crystal & space group & functional & theoretical band gap [eV] & experiment \\
\hline
SnS & P63mc & optB86b-vdW & 0.00 & SnS (herzenbergite, Pnma): band gap 1.1 eV (indirect) \\
double perovskite Sr2FeMoO6 & I4/m & r2SCAN meta-GGA & 0.00 & band gap 0 eV (tetragonal double perovskite, metallic, no gap) \\
PbBi3O4Te2 & Amm2 & r2SCAN meta-GGA & 0.00 & - \\
SrBiO2Br & I4mm & HSE06 hybrid DFT & 2.95 & - \\
Li2MnTeSe & P42mc & r2SCAN meta-GGA & 2.08 & - \\
Cs3MnAs2 & Ibam & r2SCAN+rVV10 & 0.00 & - \\
LiAsSe2 & Cc & HSE06 hybrid DFT & 0.87 & optical gap 1.06 eV (at an unstated temperature) \\
PbHf(BO3)2 & R-3 & HSE06 hybrid DFT & 5.60 & - \\
Cs2K3AgAs2 & C2221 & HSE06 with spin-orbit coupling & 0.94 & - \\
LiZnP & F-43m & r2SCANh & 2.03 & band gap 2.04 eV (optical measurement at room temperature) \\
LiTlPo & Pnma & HSE06 hybrid DFT & 1.04 & - \\
t-HfO2 & - & HSE06 hybrid DFT & 6.37 & HfO2 (monoclinic, P21/c): band gap 5.7 eV \\